Simulation summary

Calculations on Ni6CoPt [No. 123] with r2SCAN yield a total magnetic moment per atom of 0.88 μB per atom.
Calculations on TaW4C5 [P-6m2] (+4.5% biaxial strain in the (0001) plane, other dimensions held) with SevenNet-l3i5 (machine-learned potential) yield a strain energy per atom of 94.74 meV atom⁻¹ and a direction-averaged in-plane stress σip (positive for tension) of 27.85 GPa.
With r2SCAN+D3(BJ), we obtain for MoSeTe [P-6m2] (-3% biaxial strain in the (0001) plane) a lowest optical phonon frequency at Γ (imaginary shown as negative) of 26.07 cm⁻¹.
With rev-vdW-DF2, we obtain for titanium ditelluride (TiTe2) [No. 194] (cell parameters taken from MoTe2) a density of states at the Fermi level of 0.678 states/eV per atom.
With PET-OMat-S (machine-learned potential), we obtain for AlGa2N3 [No. 146] (under biaxial strain of -1.2% in the (0001) plane) a volume per atom of 11.2 Å^3/atom.
Calculations on Al3N2P [No. 156] (cell parameters taken from Ga3N2P) with PBEsol yield a DOS within ~0.2 eV of EF of 0.106 states/eV per atom, a Drude plasma frequency for light polarized in the basal plane of 2.266 eV, a product of resistivity and electron mean free path, averaged over directions of 54.00 10⁻¹⁶ Ω m² and a product of resistivity and electron mean free path in the ab plane of 45.29 10⁻¹⁶ Ω m².
With r2SCAN+D3(BJ)-ATM, we obtain for 2H-tantalum disulfide a volume per atom of 19.8 Å^3/atom. In experiments on it, the volume is 19.18 Å³/atom (diffraction).
With PBEsol, we obtain for HfZrBa2O6 [No. 123] a ρ of 7.337 g/cm³, a mean nearest-neighbor separation of 2.254 Å, a unit-cell parameter a of 5.896 Å, a unit-cell parameter c of 4.169 Å and an average Hf-site bond length (5 nearest neighbors) of 2.079 Å.
Calculations on Ti2ZrHfS8 [No. 10] with r2SCAN+D3(BJ) yield an average S-site bond length (3 nearest neighbors) of 2.486 Å.
Calculations on CuMgP [No. 62] with PBE yield a unit-cell parameter a of 6.533 Å, a b-axis length of 3.851 Å, a unit-cell parameter c of 7.146 Å, a ρ of 4.390 g/cm³ and a mean nearest-neighbor separation of 2.471 Å. Measurements on CuMgP (Pnma) find a = 6.538, b = 3.839, c = 7.175 Å (powder XRD, on the paper's own axes).
With PBEsol, we obtain for BaSrRu2O6 [Amm2] (+1.6% uniaxial strain along [100]) a DOS within ~0.2 eV of EF of 0.657 states/eV per atom, a strain energy per atom of 2.372 meV atom⁻¹ and a uniaxial stress (tension positive) of 4.006 GPa.
Calculations on ordered Si0.5Ge0.5 [No. 187] (under biaxial strain of +0.8% in the (0001) plane) with r2SCAN (remark: doubtful) yield a static k value of 12.9.
Calculations on cobalt disilicide (CoSi2) [No. 164] (4 GPa) with PBEsol yield a unit-cell parameter a of 2.748 Å, a unit-cell parameter c of 5.344 Å, a ρ of 5.468 g/cm³, a mean nearest-neighbor separation of 2.299 Å and a d_min(Co–any atom) of 2.299 Å. In the lab, CoSi2 (Fm-3m) at ambient pressure shows a density of 4.9 g/cm³ (300 K).
With PBE+U, we obtain for Sn5Pd6Eu3 [No. 59] a volume per atom of 22.4 Å^3/atom.
Calculations on Ge2SbVO6 [No. 38] with PBE yield a conduction-band effective mass of 1.36 mₑ.
With LDA, we obtain for WCu2S2Se2 [No. 42] (6 GPa) a computed smallest valence-to-conduction band gap at the same k-point of 1.123 eV.
Calculations on an atomically thin sheet of ordered In0.5Ga0.5Se (biaxially strained in plane by +0.75%) with LAK (remark: doubtful) yield a VBM depth below vacuum of 6.21 eV.
With r2SCAN+rVV10, we obtain for PZT 50/50 (Pb2ZrTiO6) [No. 123] a computed smallest valence-to-conduction band gap at the same k-point of 2.007 eV.
With rSCAN, we obtain for CuAu-ordered Ga0.5Al0.5N a computed smallest valence-to-conduction band gap at the same k-point of 3.494 eV.
Calculations on grattarolaite (Fe3PO7) (under biaxial strain of -1.5% in the (0001) plane) with PBEsol (remark: not the ground state) yield a total magnetic moment per atom of 1.36 μB per atom.
With PET-MAD-S 1.6+D3(BJ) (machine-learned potential), we obtain for Sn2Ba3As4 [No. 14] (uniaxially strained by +1.2% along [001]) a strain energy per atom of 0.677 meV atom⁻¹ and a uniaxial stress (tension positive) of 0.586 GPa.
With PBE+D3(BJ), we obtain for ScB7N8 [No. 8] (uniaxially strained by +2% along [010]) a d_max from B to its first coordination shell of 1.659 Å and an average lateral strain of -0.374 %.
With r2SCAN+D3(BJ), we obtain for InB5N4P2 [No. 38] (4.5 GPa) a computed band gap Eg of 0.00 eV.
Calculations on PbCdPt3Ca3 [No. 166] with r2SCAN (remark: doubtful: it relaxed to a cell whose proportions differ from the given one's by over 8%) yield a volume per atom of 24.3 Å^3/atom.
Calculations on Ta2YLaO8 [No. 3] (strained +1.5% in shear between [010] and [100]) with PBE yield a mean nearest-neighbor separation of 2.005 Å, a shortest O–neighbor distance in the first coordination shell of 1.883 Å and a d_max from O to its first coordination shell of 2.207 Å.
With PBE+U, we obtain for FeB2SnO6 [No. 2] a total magnetic moment per atom of 0.40 μB per atom.
With LDA, we obtain for layered perovskite potassium tetrafluoromanganate(II) a total magnetic moment per atom of 0.00 μB per atom.
With MACE-MPA-0 (machine-learned potential), we obtain for InNi2YLu [No. 38] a volume per atom of 20.1 Å^3/atom.
Calculations on BaCaTi2O6 [Fm-3m] with PBEsol yield a ρ of 5.127 g/cm³, a mean nearest-neighbor separation of 2.117 Å, a unit-cell parameter a of 7.820 Å and an average Ca-site bond length (12 nearest neighbors) of 2.765 Å.
Calculations on VRu2HfO8 [No. 115] with r2SCAN yield a DOS within ~0.4 eV of EF of 0.644 states/eV per atom.
Calculations on CaMg2Bi2 [P-3m1] with SevenNet-l3i5 (machine-learned potential) yield a C44 of 14.31 GPa, a Poisson's ratio νH in the Hill approximation of 0.337, a longitudinal acoustic velocity (polycrystalline average) of 3.105 km/s, a vt (polycrystal) of 1.541 km/s and a Debye temperature ΘD from the average sound velocity of 164.3 K.
Calculations on nickel dioxide (NiO2) [No. 166] (initial space group C2/m) with vdW-DF2 yield a ΔE (vs. I4/m phase) of -47.15 meV atom⁻¹.